First-principles data

PBEsol run on BaMgAg2V2O8 [P-3, No. 147], +0.8% uniaxial strain along [0001] finished: volume per atom = 13.4 Å^3/atom
rev-vdW-DF2 run on hafnium tin telluride HfSnTe4 [Cmc21, No. 36] finished: volume per atom = 31.4 Å^3/atom
PBEsol run on BaCaAg2As2 [P-3m1], +0.75% uniaxial strain along [11-20] finished: volume per atom = 24.1 Å^3/atom
TM run on cobalt metal (Co) [Fm-3m, No. 225], spins parallel finished: volume per atom = 10.6 Å^3/atom; vs observed: Co (Fm-3m): volume = 11.17 Å³/atom (diffraction)
MACE-MPA-0 (machine-learned potential) run on sodium zinc tin selenide Na2ZnSnSe4 [I-42m, No. 121], I-42m order with 33% unlike pairs finished: volume per atom = 25.0 Å^3/atom
HSE06 run on KTlInTiCl6 [R3, No. 146], -1% biaxial strain in the (11-20) plane finished: volume per atom = 30.7 Å^3/atom
HSE06 run on Al3PBi2 [P4/mmm, No. 123] finished: volume per atom = 21.5 Å^3/atom
GAM run on Cs2GeClBr3 [Immm, No. 71] finished: volume per atom = 40.2 Å^3/atom
PBE0 run on K2CdSiSe4 [I-42m, No. 121] finished: volume per atom = 32.3 Å^3/atom
HSE06+D3 run on C10H7Cl2NO3S [P-1, No. 2] finished: volume per atom = 12.4 Å^3/atom
PBEsol run on sodium thallium oxide NaTlO [Pmmn, No. 59] finished: volume per atom = 19.5 Å^3/atom
r²SCAN+D3(BJ) run on 1T-TiS2 [P-3m1] finished: volume per atom = 19.0 Å^3/atom; vs observed: volume = 19.14 Å³/atom (diffraction)
MACE-MPA-0 (machine-learned potential) run on Mg4GaPb intermetallic [Imma, No. 74] finished: volume per atom = 25.0 Å^3/atom
MS-PBEl run on Na3BrI2 [Imm2, No. 44] finished: volume per atom = 43.6 Å^3/atom
rVV10 run on BiSb3Se3 [R-3m, No. 166] finished: volume per atom = 30.3 Å^3/atom
PBEsol run on cesium magnesium cadmium antimonide CsMg3CdSb3 [Pmm2, No. 25] finished: volume per atom = 31.2 Å^3/atom